Simulation summary

Task: estimate the SevenNet-l3i5 (machine-learned potential) result for ZrTiO4 [#115].
Answer: mean atomic volume 11 Å³/atom

Task: estimate the GGA-PBE result for a sheet of ZrTe2.
Answer: N(E) within ~0.2 eV of EF 0.335 states/eV per atom

Q: What does rev-vdW-DF2 give for graphite (C) [#194] (under biaxial strain of -2.4% in the (0001) plane)?
A: The calculated Eg is 0.0 eV.
In experiments on unstrained C (graphite, P63/mmc), the band gap is 0.0 eV (0 K).

Task: estimate the GGA-PBE result for LaAl2B [#180].
Answer: a 5.611 Å, cell length c 8.260 Å, D_calc 4.505 g cm⁻³, average nearest-neighbor distance 2.434 Å, shortest B–X distance (X in the first shell) 2.203 Å and first-shell B bond distance (max.) 2.203 Å

Q: What does GW (G₀W₀@PBE) give for InGa2P2As [#119]?
A: The calculated Eg is 1.5 eV.

Task: estimate the GGA-PBEsol result for SnGeSi2O8 [#5] (+1.6% strain applied along the [100] axis).
Answer: electron effective mass 0.61 m_0

Task: estimate the GGA-PBEsol result for Hf2N2S [P63/mmc] (-1.5% biaxial strain in the (0001) plane).
Answer: a 3.504 Å, cell length c 12.77 Å, D_calc 10.20 g cm⁻³, average nearest-neighbor distance 2.211 Å, shortest S–X distance (X in the first shell) 2.758 Å and first-shell S bond distance (max.) 3.086 Å

Q: What does GGA-PBE give for 1T'-TaTe2 [C2/m] (-4.5% uniaxial strain along [100], other dimensions held)?
A: The N(E) within ~0.2 eV of EF is 0.338 states/eV per atom.

Task: estimate the SCAN result for Fe2Pt3PdNi2 [#25] (remark: doubtful: it includes the strain energy of another functional's geometry).
Answer: formation energy -0.3 eV per atom

Q: What does rigid-ion Morse (force field) give for CaAl2ZrO6 [#155]?
A: The lowest optical-branch frequency at the BZ center (negative for an imaginary mode) is -218.1 1/cm.

Q: What does LDA give for GeS2 [#137] (under biaxial strain of -1.5% in the (001) plane)?
A: The E_strained − E_unstrained is 3.961 meV atom⁻¹ and the average in-plane stress (tensile positive) is -2.078 GPa.

Q: What does GGA-PBEsol give for Rb2TlBiCl6 [#225]?
A: The D_calc is 3.700 g cm⁻³, the average nearest-neighbor distance is 2.972 Å, the a is 11.27 Å and the Rb-site bond length averaged over the 12 nearest neighbours is 3.986 Å.

Q: What does GGA-PBE give for LiNi2Sn [#225] (under biaxial strain of +2% in the (110) plane)?
A: The D_calc is 7.268 g cm⁻³, the average nearest-neighbor distance is 2.583 Å, the shortest Ni–X distance (X in the first shell) is 2.575 Å, the first-shell Ni bond distance (max.) is 2.671 Å and the out-of-plane strain normal to (110) is -1.631 %.

Task: estimate the r²SCAN result for MgAgAs-type LuNiSb.
Answer: mean atomic volume 20 Å³/atom
When it is measured, the volume is 20.04 Å³/atom (diffraction).

Q: What does GGA-PBEsol give for BAs [#194]?
A: The N(E) within ~0.2 eV of EF is 0.310 states/eV per atom, the ⟨vF⟩ is 11.33 10⁵ m/s and the energy relative to zinc blende is 943.0 meV atom⁻¹.

Task: estimate the r²SCAN result for a free-standing 2D crystal of InGaSe2 (remark: doubtful).
Answer: conduction band minimum below the vacuum level 4.4 eV

Task: estimate the PBE+D3(BJ) result for Ta4NiS8 [#164].
Answer: D_calc 7.754 g cm⁻³, average nearest-neighbor distance 2.438 Å, a 3.311 Å, cell length c 23.44 Å and Ni-site bond length averaged over the 6 nearest neighbours 2.344 Å

Task: estimate the HSE06@PBE result for Al6P5As [#156].
Answer: calculated minimum direct band gap 3.015 eV

Q: What does GW (G₀W₀@PBE) give for K2TaNbO6 [#123] (under biaxial strain of +2% in the (001) plane)?
A: The calculated minimum direct band gap is 2.953 eV.

Task: estimate the r²SCAN result for Cd4S2SeTe [#6].
Answer: hole effective mass mh* harmonically averaged over directions 0.293 m_0

Q: What does PET-OMat-S (machine-learned potential) give for TiMoGeSi3 [#38]?
A: The incompressibility is 157 GPa.

Q: What does MACE-MPA-0 (machine-learned potential) give for Mg2TiGeS6 [R3]?
A: The incompressibility is 62 GPa.

Q: What does r²SCAN give for MnSe [#225] (remark: not the ground state)?
A: The mean atomic volume is 20 Å³/atom.
Experimentally, it has a volume of 20.66 Å³/atom (diffraction).

Q: What does SevenNet-0 (machine-learned potential) give for LaLuAl2O6 [Pmma] (-3.6% biaxial strain in the (010) plane)?
A: The mean atomic volume is 10 Å³/atom.